{"formula": "ordered Ba₀.₅Sr₀.₅Hf₀.₅Ti₀.₅O₃", "sg": "P4₂/mmc", "xc": "hybrid DFT (HSE06)", "computed band gap [eV]": 3.95}
{"formula": "1T-SnSe₂", "sg": "P3̄m1", "xc": "PBE+D3(BJ)", "computed band gap [eV]": 0.34, "expt.": "band gap 1.31 eV (indirect absorption edge at 5-300 K)"}
{"formula": "ordered WS₁.₅Se₀.₅", "sg": "P3̄m1", "xc": "r2SCAN+rVV10", "computed band gap [eV]": 0.94}
{"formula": "AlB2-type ZrB₂", "sg": "P6/mmm", "case": "-3.6% biaxial strain parallel to (0001)", "xc": "PW91", "computed band gap [eV]": 0.00}
{"formula": "α-LiH₂N", "case": "-4.5% biaxial strain parallel to (110)", "xc": "r2SCAN+D4", "computed band gap [eV]": 4.16}
{"formula": "ordered SnS₀.₅SeTe₀.₅", "sg": "P3m1", "xc": "hybrid DFT (HSE06)", "computed band gap [eV]": 0.00}
{"formula": "AlBNP", "sg": "P-6m2", "case": "+2% uniaxial strain along [11-20]", "xc": "HSE06@PBE", "computed band gap [eV]": 0.47}
{"formula": "N2 Ta1 W1", "sg": "P6̄", "xc": "DFT-PBEsol", "computed band gap [eV]": 0.00}